We ran vdW-DF-cx on wolframite-type ScTaO4 (P2/c) (-2% uniaxial strain along [010]) and found that its calculated minimum direct band gap is 4.064 eV.
We ran DFT-LDA on hexagonal Hf2MgB6 (P6/mmm) and found that its mean atomic volume is 9.4 A^3/atom.
We ran r2SCAN meta-GGA on TiZr4Zn3 (P4/mmm) (remark: doubtful: it relaxed to a cell whose proportions differ from the given one's by over 8%) and found that its mean atomic volume is 18.9 A^3/atom.
When tetragonal Zn4SSe2Te (P-4m2) is calculated with GAM, the compression modulus is 46 GPa.
When cubic InSr3O (Pm-3m) is calculated with DFT-LDA, the mean atomic volume is 26.0 A^3/atom.
When rhombohedral ordered In0.4Al0.6N (R-3m) (at 2.5 GPa) is calculated with DFT (PBEsol), the mean atomic volume is 9.9 A^3/atom.
We ran r2SCAN meta-GGA on rhombohedral ordered Ga0.5Al0.5N (R-3m) (at 6 GPa) and found that its calculated minimum direct band gap is 3.369 eV.
When monoclinic Mg3BeTe4 (Cm) is calculated with DFT (PBEsol), the compression modulus is 40 GPa.
We ran SevenNet-0 (machine-learned potential) on TiO (P-62m) and found that its mean atomic volume is 10.6 A^3/atom. Measurements on TiO (Fm-3m) find a volume of 9.11 Å³/atom (diffraction).
We ran OFR2 on cubic SnIrNb6 (Pm-3) and found that its formation energy from the elements is -0.29 eV per atom.
We ran PBEsol on HSE06 bands + SOC on rhombohedral ZnBeSTe (R3m) (+0.8% uniaxial strain along [0001]) and found that its 300 K electron mobility averaged over x, y and z is 118.4 cm2/V·s, its μn (∥ stress, 300 K) is 155.6 cm2/V·s, its mean transverse electron mobility (⊥ to the loading axis, 300 K) is 99.82 cm2/V·s, its 300 K hole mobility μp, avg. over crystal directions is 187.4 cm2/V·s, its hole mobility along the stress direction at 300 K is 61.59 cm2/V·s and its mean transverse hole mobility μh (⊥ loading axis, T = 300 K) is 250.2 cm2/V·s.
We ran HSE06 hybrid DFT on cubic Pd3Al (Pm-3m) (remark: without LO-TO splitting) and found that its maximum zone-center phonon frequency (no LO-TO splitting) is 229 cm-1.
When Cu5Ga (Cmmm) (+2% biaxial strain in the (001) plane) is calculated with HSEsol (remark: without LO-TO splitting), the maximum zone-center phonon frequency (no LO-TO splitting) is 237 cm-1.
We ran r2SCAN meta-GGA on InAlN2 (P3m1) (+1% biaxial strain in the (11-20) plane) and found that its calculated bandgap is 1.24 eV. Experimentally, Al0.5In0.5N (alloy, wurtzite, P63mc) has an optical gap of 2.56 eV (film, sputtered on sapphire, degenerate n-type 10^20-10^21 cm-3, Burstein-Moss shifted).
We ran r2SCAN0+SOC on ScIn2AuO6 (P-1) and found that its calculated minimum direct band gap is 4.640 eV.
When tetragonal Ir5ZrP (P4/mmm) is calculated with WC, the density of states within about 0.2 eV of the Fermi energy is 0.498 states/eV per atom.
We ran HSE06 hybrid DFT on IrCo7 (Fm-3m) (on the lattice of IrRh7) and found that its minimum optical phonon frequency ω_min at the Γ point (imaginary modes negative) is 59.19 cm-1.
When Ta2WNi (P4/mmm) is calculated with r2SCAN meta-GGA, the minimum optical phonon frequency ω_min at the Γ point (imaginary modes negative) is 92.46 cm-1.
We ran BEEF-vdW on monoclinic Al3NiCo2 (C2/m) and found that its mean atomic volume is 12.3 A^3/atom.
When monoclinic Sn2BaO3 (C2/c) is calculated with r2SCAN meta-GGA (remark: doubtful), the electron band mass is 0.59 mₑ.
When NaBaYWO6 (F-43m) is calculated with DFT (PBEsol), the formation energy from the elements is -2.80 eV per atom.
We ran vdW-DF-cx on tetragonal LaSrS2F (P4/nmm) and found that its formation energy from the elements is -2.96 eV per atom.
When rhombohedral ordered Cd0.2Zn0.8Se (R3m) (-2.25% biaxial strain in the (0001) plane, other dimensions held) is calculated with vdW-DF2, the calculated bandgap is 0.42 eV. Experiment gives Cd0.2Zn0.8Se (alloy, zincblende, F-43m) a band gap of 2.37 eV (film, 300 K, spectroscopic ellipsometry).
We ran HSE06 hybrid DFT on MoSiGe (P3212) (+1.5% biaxial strain in the (0001) plane, other dimensions held) and found that its average nearest-neighbor distance ⟨dNN⟩ is 2.601 Å, its shortest Si nearest-neighbour distance is 2.600 Å and its longest Si bond length in the first coordination shell is 2.751 Å.